Calculated properties

RuCoNiCu2Al5 (Amm2), [001] axis strained by -3.6%, remaining dimensions unchanged; PBEsol; magnetic moment 0.00 Bohr magnetons per atom
MnTe5F (P-1); r2SCAN+rVV10; magnetic moment 0.59 Bohr magnetons per atom
Mn2FeCoNi2 (P3m1), +4.5% shear strain between [11-20] and [1-100]; r²SCAN; magnetic moment 2.26 Bohr magnetons per atom
Co3NiAl2 (Cm), biaxial ε∥ = -1.6%, (100) plane; PBEsol; magnetic moment 0.39 Bohr magnetons per atom
GdCu2 (Imma), biaxial ε∥ = +3%, (001) plane; PBEsol; magnetic moment 2.39 Bohr magnetons per atom
SrCrFeP2 (I-4m2); r2SCAN+SOC; magnetic moment 0.69 Bohr magnetons per atom
CuGaO2 (Pm); r2SCAN-L; magnetic moment 0.03 Bohr magnetons per atom
Mn2Ir2Co2GaSi (P-4m2), biaxial ε∥ = -0.75%, (001) plane; HSE06; magnetic moment 1.23 Bohr magnetons per atom
MnPdSeS3 (Cm), [010] axis strained by +1.6%, remaining dimensions unchanged; rev-vdW-DF2; magnetic moment 0.44 Bohr magnetons per atom
CaCrO2 (P4/mmm); LDA (remark: not the ground state); magnetic moment 0.71 Bohr magnetons per atom
TiRhCoGa (F-43m); WC (remark: not the ground state); magnetic moment 0.22 Bohr magnetons per atom
La6IrO12 (R-3), biaxial ε∥ = +1%, (0001) plane; mBEEF; magnetic moment 0.16 Bohr magnetons per atom
paramontroseite VO2, biaxial ε∥ = -0.8%, (010) plane; PBEsol; magnetic moment 0.33 Bohr magnetons per atom
BaV2HfO6 (P4/mmm); r2SCAN-L; magnetic moment 0.40 Bohr magnetons per atom
Mn2CuGe (P4/mmm), parallel spin alignment; LDA; magnetic moment 1.22 Bohr magnetons per atom
MnS6F2 (C2/m), antiferromagnetic order between adjacent (001) planes; r2SCAN+rVV10; magnetic moment 0.00 Bohr magnetons per atom
LaFeO3 (Imma); r²SCAN; magnetic moment 0.00 Bohr magnetons per atom; vs expt.: LaFeO3 (orthorhombic perovskite, Pnma): saturation moment per atom 0.0088 μB (single crystal, in a saturating field, weak ferromagnetic moment of canted antiferromagnet, bulk)
CoCu2 (P-3m1), biaxial ε∥ = -3%, (0001) plane; PBEsol+SOC; magnetic moment 0.46 Bohr magnetons per atom
MnCo2Al (Fm-3m); optB88-vdW+SOC; magnetic moment 1.00 Bohr magnetons per atom; vs expt.: saturation moment per atom 1.018 μB
VFe2C (Pna21), -2.25% uniaxial strain along [100], other dimensions held; r²SCAN (remark: doubtful); magnetic moment 0.83 Bohr magnetons per atom
NpAsTe (P4/nmm), +3% uniaxial deformation along [001]; r2SCAN+SOC; magnetic moment 1.15 Bohr magnetons per atom
Cr4TiSe8 (P-3m1); LDA; magnetic moment 0.79 Bohr magnetons per atom
Co7Al2 (P-3m1), ferromagnetically ordered; r²SCAN; magnetic moment 1.26 Bohr magnetons per atom
Nb3Mn5Co3Zn (P3m1), [0001] axis strained by +1.5%, remaining dimensions unchanged; PBEsol; magnetic moment 0.10 Bohr magnetons per atom
SmAsSe (P4/nmm), biaxial ε∥ = -1.2%, (001) plane; PBEsol; magnetic moment 1.70 Bohr magnetons per atom
Y2Co5P2 (P4/mmm), +1.5% biaxial strain in the (001) plane; optB86b-vdW; magnetic moment 0.06 Bohr magnetons per atom
FeZn3O4 (Amm2), parallel spin alignment; LDA; magnetic moment 0.52 Bohr magnetons per atom
HfZr2CrC4 (P1), P1 ordering; PBEsol; magnetic moment 0.17 Bohr magnetons per atom
NpNi2Si2 (I4/mmm); OFR2 (remark: not the ground state); magnetic moment 0.73 Bohr magnetons per atom
PdCo2Pt5Ni2 (P2/m), +2% uniaxial deformation along [100]; r2SCAN+rVV10; magnetic moment 0.80 Bohr magnetons per atom
ZrVSnS6 (P3m1); LDA; magnetic moment 0.11 Bohr magnetons per atom
AgCo7 (P-6m2); HSE06 (remark: doubtful: the cell isn't fully relaxed); magnetic moment 1.81 Bohr magnetons per atom